DFT results

According to SG4, Ba₃Pt₃AlZn₂In₃ (space group #8) has a computed band gap of 0.0 eV.

According to N12-SX, cristobalite-type AlPO4 (space group I-4) (+1.5% uniaxial strain along [100]) has a computed band gap of 7.6 eV. Experimentally, unstrained AlPO4 (phase not stated) has an optical gap of 8.1 eV.

According to HSE06, Os2S5 (space group C2/m) has a computed band gap of 0.0 eV.

At the HSE06 level, orthorhombic OsB₂ (at a pressure of 1.5 GPa) shows a computed band gap of 0.0 eV. In experiments on OsB2 (orthorhombic, Pmmn) at ambient pressure, the band gap is 0 eV (metallic, no gap).

According to HISS, CaAuB (space group #187) (at the lattice parameters of CaIrB) has a computed band gap of 0.0 eV.

According to HSE06, CsCuC2 (space group P42/mmc) has a computed band gap of 3.0 eV.

At the HSE06 level, RbLi₂Sb (space group #166) shows a computed band gap of 1.1 eV.

At the CAM-B3LYP level, KLiTe (space group #62) shows a computed band gap of 5.9 eV.

According to PBEsol, CaAl₂As₂ (space group #166) (remark: doubtful: the gap is so narrow that the bands may be crossed or inverted) has a computed band gap of 0.1 eV.

At the HSE06 level, BaZrO3 (space group R-3c) shows a computed band gap of 4.8 eV. As measured, BaZrO3 (cubic perovskite, Pm-3m) has a band gap of 5.3 eV.

At the HSE06 level, Ir₂MnGa (space group #123) shows a computed band gap of 0.0 eV.

At the HSE06 level, InGa₃Sb₄ (space group #160) shows a computed band gap of 0.3 eV. Experiment gives Ga0.75In0.25Sb (alloy, F-43m) a band gap of 0.5 eV (polycrystal, 300 K, electrical and optical).

According to HSE06, TlLiCa₃O₄ (space group #8) has a computed band gap of 3.3 eV.

According to HSE06, CuAlS₂ (space group #166) has a computed band gap of 2.5 eV. Measurements on CuAlS2 (chalcopyrite, I-42d) find a band gap of 3.49 eV (300 K, direct, electroreflectance).

At the HSE12 level, GdNi₄Sn (space group #65) shows a computed band gap of 0.0 eV.

At the mTASK level, InScO₃ (space group #74) shows a computed band gap of 3.0 eV.

According to HSEsol, SrVO₂ (space group #166) (remark: not the ground state) has a computed band gap of 1.3 eV.

According to DD-r²SCANH, GaAl4N5 (space group I4/m) (at 4 GPa) has a computed band gap of 5.6 eV.

At the r2SCAN level, Mg3ZnO4 (space group P-43m) (at 4 GPa) shows a computed band gap of 3.5 eV.

According to evGW@r²SCAN, AlN (space group F-43m) (+3.38% shear strain between [110] and [001]) has a computed band gap of 5.4 eV. Experiment gives unstrained AlN (zincblende, F-43m) a band gap of 5.34 eV.

According to r2SCAN, Zr3Si4C7 (space group R3m) has a computed band gap of 1.0 eV.

According to TPSS, YScIn₂N₄ (space group #119) (biaxially strained by +4.5% in the (001) plane) has a computed band gap of 1.3 eV.

At the HSE06 level, Nb4SiC2P (space group P-6m2) shows a computed band gap of 0.0 eV.

According to GW (G₀W₀@r²SCAN), K₂CuIrH₆ (space group #164) (biaxially strained by +1% in the (0001) plane) has a computed band gap of 3.3 eV.